Calculated properties

| Formula | Space group | Case | experiment | Theory | Remark | V/N [Å³ per atom] |
|---|---|---|---|---|---|---|
| barium zirconium sulfide | P63/mmc, hexagonal | - | - | DFT (PBE) | - | 26 |
| La2ScAlO6 | P4/mmm, tetragonal | at p = 1.5 GPa | - | PET-OMAD-S (machine-learned potential) | - | 12 |
| tantalum disulfide | Pa-3, cubic | - | TaS2 (Fmm2): volume = 35.06 Å³/atom (diffraction) | DFT (LDA) | - | 18 |
| HZO | P21/m, monoclinic | - | - | DFT (LDA) | - | 11 |
| PtIrNi2Si4 | Pm, monoclinic | - | - | revPBE | - | 14 |
| cadmium metastannate | C2/m, monoclinic | biaxial ε∥ = -1%, (001) plane | - | DFT (r2SCAN) | - | 13 |
| TaNbV2O10 | P4, tetragonal | - | - | SevenNet-0 (machine-learned potential) | - | 14 |
| In3PAsSb | Cm | - | - | DFT (PBE) | - | 31 |
| scandium niobate | Cmmm, orthorhombic | - | - | DFT (PBEsol) | - | 12 |
| AuCo4In3 | P-6m2 | - | - | DFT (r2SCAN) | - | 17 |
| Mn2CoNiGe2 | P-6m2, hexagonal | biaxial ε∥ = -1%, (0001) plane | - | PET-OMat-S (machine-learned potential) | - | 12 |
| Ti4CoAl7 | Pmmm | - | - | EAM (force field) | not the ground state | 17 |
| Al4TeSeS2 | P3m1, trigonal | - | - | SevenNet-l3i5+D3(BJ) (machine-learned potential) | - | 25 |
| IrCo2NiSi8 | R3m, rhombohedral | - | - | GFN1-xTB (tight binding) | - | 15 |
| CsCl-type MgAg | - | biaxial ε∥ = -1.5%, (001) plane | unstrained MgAg (Pm-3m): volume = 16.85 Å³/atom (diffraction) | PET-OMAD-S (machine-learned potential) | - | 18 |
| Ta2Si3C3Sn2 | R3m | - | - | DFT (LDA) | - | 15 |
| ScGe | Cmcm | +1% biaxial strain in the (100) plane | - | DFT (PBEsol) | - | 19 |
| Y3InS3Se3 | R3m, rhombohedral | - | - | DFT (LDA) | - | 24 |
| InGaNSb | P3m1, trigonal | - | - | DFT (r2SCAN) | - | 22 |
| MgZn2 | C2/m, monoclinic | - | MgZn2 (P63/mmc): volume = 16.23 Å³/atom (diffraction) | MACE-MPA-0 (machine-learned potential) | - | 17 |
| delafossite AgInO2 | R-3m | - | volume = 14.63 Å³/atom (diffraction) | r2SCAN+rVV10 | - | 15 |
| Sc4InN5 | C2/m, monoclinic | - | - | SevenNet-l3i5 (machine-learned potential) | - | 12 |
| Ta2NbWO8 | Imm2 | -1.6% biaxial strain in the (001) plane | - | PET-MAD-S 1.6 (machine-learned potential) | - | 11 |
| HfGeZr2O8 | P-42m, tetragonal | - | - | SevenNet-l3i5 (machine-learned potential) | - | 11 |